Computed values

DFT-r2SCAN run on Ba3SnS5 (P4/ncc) finished: V/N = 29 Å^3/atom
DFT-r2SCAN run on Zr32BC24N7 (P4/mmm) finished: V/N = 13 Å^3/atom
DFT-r2SCAN run on Rb3ThSbO6 (R-3c) finished: V/N = 19 Å^3/atom
DFT-HSE06 run on MgNiZrTi3O10 (P2/m) finished: V/N = 12 Å^3/atom
DFT-r2SCAN run on Th3Pd2Ge4 (C2/m) finished: V/N = 22 Å^3/atom
DFT-r2SCAN run on LiBaSr6Zn2Ti2N9 (P4/nmm) finished: V/N = 18 Å^3/atom
r2SCAN+U+rVV10 run on Sr3CuO2(O2)2 (P21/c) finished: V/N = 15 Å^3/atom
r2SCAN+rVV10 run on AgBi2O2(PO4) (P21) finished: V/N = 14 Å^3/atom
DFT-r2SCAN run on CaAl3 (Cmcm), treated as non-magnetic finished: V/N = 22 Å^3/atom
DFT-r2SCAN run on In2SiF6 (P-3m1) finished: V/N = 15 Å^3/atom
r2SCAN+rVV10 run on ThTe (Pm-3m) finished: V/N = 28 Å^3/atom [measured: volume 28.02 Å³/atom (diffraction)]
DFT-r2SCAN run on Ca2DyTaO6 (R3) finished: V/N = 14 Å^3/atom
DFT-r2SCAN run on zircon-type ScAsO4 finished: V/N = 12 Å^3/atom
DFT-r2SCAN run on Ca39RuO40 (P4/m) finished: V/N = 14 Å^3/atom
rev-vdW-DF2 run on LaBi2Se (Cmcm) finished: V/N = 31 Å^3/atom
DFT-r2SCAN run on Ti2Ta2AlC3 (P63mc) finished: V/N = 12 Å^3/atom